{"formula": "triclinic Sc2Cr3O12", "sg": "P1", "xc": "DFT-r2SCAN", "atomic volume [Å^3/atom]": 10.3}
{"formula": "triclinic Mn4O7", "sg": "P-1", "xc": "r2SCAN+U", "rigidity modulus [GPa]": 82, "tensile modulus [GPa]": 208}
{"formula": "monoclinic Cu3Si2Bi3", "sg": "Pm", "xc": "r2SCAN+rVV10", "atomic volume [Å^3/atom]": 21.4}
{"formula": "hexagonal Mn2TiSiC2", "sg": "P63/mmc", "xc": "DFT-r2SCAN", "formation energy per atom [eV per atom]": -0.39}
{"formula": "YPdPt6Al4", "sg": "I4/mmm", "xc": "DFT-r2SCAN", "atomic volume [Å^3/atom]": 15.4}
{"formula": "LiInI4", "sg": "P21/c", "case": "(11-3) surface", "xc": "r2SCAN+rVV10", "surface formation energy [J m-2]": 0.15}
{"formula": "orthorhombic Sn2WV", "sg": "Pmma", "xc": "DFT-r2SCAN", "calculated band gap [eV]": 0.00}
{"formula": "cubic Sc4Mn2CH", "sg": "Fd-3m", "xc": "DFT-r2SCAN", "net spin moment [μB per atom]": 0.82}
{"formula": "orthorhombic Pd4MnH", "sg": "Cmmm", "case": "(010) surface", "xc": "DFT-r2SCAN", "work function φ [eV]": 4.93}
{"formula": "tetragonal InSi2Sb", "sg": "P41212", "xc": "r2SCAN+rVV10", "atomic volume [Å^3/atom]": 26.7}
{"formula": "rhombohedral ScAs3S6", "sg": "R-3m", "xc": "r2SCAN+rVV10", "net spin moment [μB per atom]": 0.00}
{"formula": "monoclinic Al4SiC2", "sg": "Pm", "xc": "DFT-r2SCAN", "atomic volume [Å^3/atom]": 13.2}
{"formula": "tetragonal Fe3ErN4", "sg": "I-42m", "xc": "DFT-r2SCAN", "atomic volume [Å^3/atom]": 10.6}
{"formula": "LuB3O6", "sg": "Pca21", "xc": "DFT-r2SCAN", "ρ [g/cm3]": 6.01, "formation energy with respect to competing phases [meV atom⁻¹]": 52, "crystal binding energy relative to isolated atoms [eV per atom]": 6.86}
{"formula": "orthorhombic NiBi2SiS6", "sg": "Pnma", "xc": "r2SCAN+rVV10", "ρ [g/cm3]": 4.78, "formation energy with respect to competing phases [meV atom⁻¹]": 93, "crystal binding energy relative to isolated atoms [eV per atom]": 3.79}
{"formula": "Li2BaFeAlAs3", "sg": "Pmmn", "case": "double counting: fixed, bands: r2scan, kelvin: 600", "xc": "r2SCAN+DMFT at 600 K with a fixed double counting, paramagnetic", "charge gap of the paramagnetic DMFT solution [eV]": 0.0}
{"formula": "orthorhombic Fe3NaK2O6", "sg": "Cmc21", "xc": "r2SCAN+U", "magnetisation with non-collinear order allowed [T]": 0.00, "net magnetic moment per magnetic atom with unconstrained spin directions [Bohr magnetons]": 0.00}
{"formula": "TiWN3", "sg": "R3m", "xc": "DFT-r2SCAN", "net spin moment [μB per atom]": 0.00}
{"formula": "hexagonal Mn3Mo2W2", "sg": "P6/mmm", "xc": "PBEsol+DMFT at 600 K with a fixed double counting, paramagnetic", "charge gap of the paramagnetic DMFT solution [eV]": 0.0, "m*/m_band (DMFT)": 1.88, "Sommerfeld coefficient γ per formula unit from DMFT [mJ/(mol K²)]": 50.2, "largest equal-time local moment along one axis in DMFT [Bohr magnetons]": 2.25, "maximum persistent local magnetic moment along one axis in the paramagnetic state (DMFT) [Bohr magnetons]": 0.98}
{"formula": "RuO2", "sg": "Pa-3", "case": "no spin", "measured": "RuO2 (P42/mnm): volume 10.45 Å³/atom (diffraction)", "xc": "DFT-r2SCAN", "atomic volume [Å^3/atom]": 9.4}
{"formula": "CrFeGe", "sg": "Pnma", "case": "no spin", "xc": "DFT-r2SCAN", "ρ [g/cm3]": 8.57, "crystal binding energy relative to isolated atoms [eV per atom]": 3.67, "density of states at the Fermi level [per eV per atom]": 1.24}
{"formula": "hexagonal SnSi3", "sg": "P63/mmc", "xc": "DFT-r2SCAN", "atomic volume [Å^3/atom]": 23.5}
{"formula": "monoclinic Fe2NiCl6", "sg": "C2/c", "xc": "r2SCAN+U+rVV10", "maximum on-site magnetic moment [Bohr magnetons]": 3.60, "magnetization [T]": 0.00, "energy gain of the FM state over the most stable alternative spin configuration [meV per magnetic atom]": -1}
{"formula": "monoclinic Rh2SrGe4", "sg": "C2/m", "xc": "DFT-r2SCAN", "atomic volume [Å^3/atom]": 20.0}
{"formula": "Rh(NO2)3", "sg": "P63", "xc": "DFT-HSE06", "calculated band gap [eV]": 4.80}
{"formula": "ScZrO2N", "sg": "Ibca", "xc": "DFT-HSE06", "calculated direct band gap [eV]": 3.93}
{"formula": "monoclinic Ba2GeSiP4", "sg": "P2/c", "xc": "DFT-r2SCAN", "ρ [g/cm3]": 4.07, "formation energy with respect to competing phases [meV atom⁻¹]": 27, "crystal binding energy relative to isolated atoms [eV per atom]": 4.08}
{"formula": "Ca5LaCo6N6", "sg": "P21/m", "xc": "r2SCAN+DMFT at 600 K with a fixed double counting, paramagnetic", "charge gap of the paramagnetic DMFT solution [eV]": 0.0, "largest equal-time local moment along one axis in DMFT [Bohr magnetons]": 1.67, "maximum persistent local magnetic moment along one axis in the paramagnetic state (DMFT) [Bohr magnetons]": 1.08}
{"formula": "tetragonal IrMnLa2N4", "sg": "P4/mmm", "xc": "DFT-r2SCAN", "formation energy per atom [eV per atom]": -0.94}
{"formula": "orthorhombic GaSe", "sg": "Pbca", "measured": "GaSe (P-6m2): band gap 2.0 eV (300 K)", "xc": "G0W0 with the Wannier-Mott model (from r2SCAN)", "remark": "estimated for the indirect exciton, with the direct one at 2.45 eV, and with the binding by the Wannier-Mott model", "calculated optical gap E_opt from G_0W_0 plus the Bethe-Salpeter equation [eV]": 2.30}
{"formula": "Sr2YF7", "sg": "P1", "xc": "DFT-r2SCAN", "ρ [g/cm3]": 4.70, "formation energy with respect to competing phases [meV atom⁻¹]": 1, "crystal binding energy relative to isolated atoms [eV per atom]": 5.74}
{"formula": "orthorhombic SnNiO3", "sg": "Pmn21", "xc": "r2SCAN+U+rVV10", "calculated band gap [eV]": 0.67}